Simulation summary

DFT-r2SCAN predicts that CsGeBiCl6 (P312) has a wavenumber of the lowest-lying optical phonon at the Brillouin zone centre (negative if imaginary) of -72.65 cm⁻¹, an ε_∞ (isotropic average) of 3.063, a directionally averaged long-wavelength refractive index of 1.750 and an optical anisotropy Δn (n_e − n_o) of -0.205.

SevenNet-l3i5 (machine-learned potential) gives Ni1 Rh1 Te1 (F-43m) (remark: without LO-TO splitting) a highest-frequency Γ mode without LO–TO splitting of 194 cm⁻¹.

SevenNet-0 (machine-learned potential) gives C6 Ge1 Si6 Sn1 (R3m) a bulk modulus B of 154 GPa.

evGW0@PBEsol gives As2 Ba4 N1 P1 Zn2 (Pm) (under biaxial strain of -1% in the (001) plane) (remark: doubtful: the step to a band edge, which was taken from another method's bands, may not hold here) a calculated E_gap of 1.04 eV.

DFT (LDA) gives Hg2 Pb1 Te4 Zn1 (R3m) a CBM effective mass of 0.11 m₀.

DFT-HSE06 predicts that B2 Cd1 O4 (I4/m) (uniaxial strain ε = -3.6% along [001]) has a CBM effective mass of 0.63 m₀.

r²SCAN+D3(BJ) gives C1 F4 (Cmc2₁) (2 GPa) (remark: doubtful) a hole effective mass (harmonic mean over directions) of 5.598 m₀.

DFT-r2SCAN predicts that Ga2 Mg2 O5 (P6₃/mmc) has an optical reflectivity at a wavelength of 589 nm of 9.339 %, an index of refraction at 589 nm of 1.880, an optical extinction coefficient at a wavelength of 589 nm of 0.000, an index of refraction at 193 nm of 2.028 and an optical extinction coefficient at a wavelength of 193 nm of 0.318.

DFT-r2SCAN gives Al1 Ni9 Sn2 (P4/mmm) an average volume per atom of 12.0 A^3/atom.

DFT-r2SCAN gives Al4 C5 Zr2 (R-3m) (under biaxial strain of +0.75% in the (10-10) plane) an average volume per atom of 12.1 A^3/atom. In the lab, unstrained Al4 C5 Zr2 (R3m) shows a volume of 11.86 Å³/atom (diffraction).

DFT-r2SCAN predicts that Cr2 Hf3 Si4 Ti1 (Amm2) has a density of states within about 0.2 eV of the Fermi energy of 0.453 states/eV per atom.

HSE12 predicts that W18O49 (P2/m) (-0.75% biaxial strain in the (001) plane) has a density of states within about 0.4 eV of the Fermi energy of 0.144 states/eV per atom, an energy relative to the unstrained structure of 2.551 meV per atom and a direction-averaged in-plane stress σ_ip (positive for tension) of -4.132 GPa.

mTASK gives Ba1 Bi1 O6 Pt1 (P312) a density of states within about 0.2 eV of the Fermi energy of 0.869 states/eV per atom.

WC predicts that Cr1 Mo2 N1 (P6₃/mmc) has a total magnetic moment per atom of 0.27 Bohr magnetons per atom.

DFT-PBEsol gives V2FeNi3 (P4/mmm) a Voigt–Reuss–Hill shear modulus of 98.84 GPa, a modulus of elasticity (Hill average) of 258.0 GPa, an elastic stiffness constant C11 of 409.0 GPa, an elastic stiffness constant C12 of 76.31 GPa, an elastic stiffness constant C13 of 166.4 GPa and an elastic stiffness constant C33 of 352.1 GPa.

DFT-PBEsol predicts that tetragonal MoB has an average volume per atom of 10.2 A^3/atom. In the lab, MoB (I41/amd) shows a volume of 10.23 Å³/atom (diffraction).

r²SCAN+rVV10 predicts that Cu1 Sc1 Te2 (R-3m) (remark: doubtful: the gap is so narrow that the bands may be crossed or inverted) has a calculated smallest direct gap of 0.875 eV.

DFT-r2SCAN predicts that Ir6Ge2Si (P-62m) has a density of states within about 0.2 eV of the Fermi energy of 0.589 states/eV per atom, an elastic stiffness constant C11 of 295.8 GPa, an elastic stiffness constant C12 of 385.5 GPa, an elastic stiffness constant C13 of 188.4 GPa, an elastic stiffness constant C33 of 491.4 GPa and an elastic stiffness constant C44 of 101.2 GPa.

DFT-r2SCAN gives V5Co (Cmmm) a cell length a of 2.948 Å, a cell length b of 12.34 Å, a cell parameter along the c axis of 4.155 Å, a density of 6.891 g/cm³, an avg. NN distance r_NN of 2.508 Å and a min. Co–1NN distance of 2.496 Å.

DFT-PBEsol predicts that F2 O1 Sb2 Sr2 Ti2 (I4/mmm) (under biaxial strain of +1% in the (001) plane) has an average volume per atom of 19.3 A^3/atom.

DFT-PBEsol gives InAsS3Se (P1) (on the lattice of InPS3Se) a Debye temperature Θ_D from the average sound velocity of 186.2 K.

DD-r²SCANH predicts that I1 Mg1 S2 Sb1 (C2/m) has a calculated smallest direct gap of 2.187 eV.

DFT-r2SCAN predicts that SbNiCl6 (R-3) (at 3 GPa) has a total magnetic moment per atom of 0.13 Bohr magnetons per atom.

DFT-PBEsol gives Ni5Cu7 (P3m1) (at 4.5 GPa) a cell length a of 2.465 Å, a cell parameter along the c axis of 24.32 Å, a density of 9.579 g/cm³, an avg. NN distance r_NN of 2.451 Å, a min. Ni–1NN distance of 2.422 Å and a maximum distance from Ni to its first-shell neighbors of 2.478 Å.

DFT-PBEsol predicts that ScRh4Ga3 (R-3m) has an elastic stiffness constant C33 of 336.3 GPa, an elastic stiffness constant C44 of 73.05 GPa, a VRH Poisson's ratio of 0.322, a polycrystalline longitudinal sound velocity of 5.549 km s⁻¹, a transverse wave speed c_T in a polycrystalline solid of 2.843 km s⁻¹ and a Debye temperature Θ_D from the average sound velocity of 393.7 K.

DFT-r2SCAN predicts that Ag1 C1 La1 (P4/nmm) has a formation energy per atom of 0.40 eV atom⁻¹.

DFT-r2SCAN gives H4 Sr1 Ti1 (R-3m) (2 GPa) (remark: without LO-TO splitting) a highest-frequency Γ mode without LO–TO splitting of 1546 cm⁻¹.

DFT-r2SCAN predicts that orthorhombic LaTiO₃ (Pnma) has a maximum distance from O to its first-shell neighbors of 2.019 Å.

DFT-PBEsol predicts that Na2 O1 (Fd-3m) (under biaxial strain of -2% in the (111) plane) has an energy relative to the unstrained structure of 1.867 meV per atom and a direction-averaged in-plane stress σ_ip (positive for tension) of -0.360 GPa.

DFT-r2SCAN predicts that TlCuO2 (P63/mmc) (+1.5% biaxial strain in the (0001) plane) (remark: doubtful: the average over energy may be far from the value at the Fermi level itself, and can even change the other way) has a density of states within about 0.2 eV of the Fermi energy of 0.576 states/eV per atom.

DFT-r2SCAN gives NiWO4 (P2/c) a min. O–1NN distance of 1.812 Å and a maximum distance from O to its first-shell neighbors of 2.117 Å.

DFT-PBEsol predicts that MnAu4CuGa2 (P4/mmm) (remark: not the ground state; doubtful) has a cell parameter along the c axis of 5.860 Å.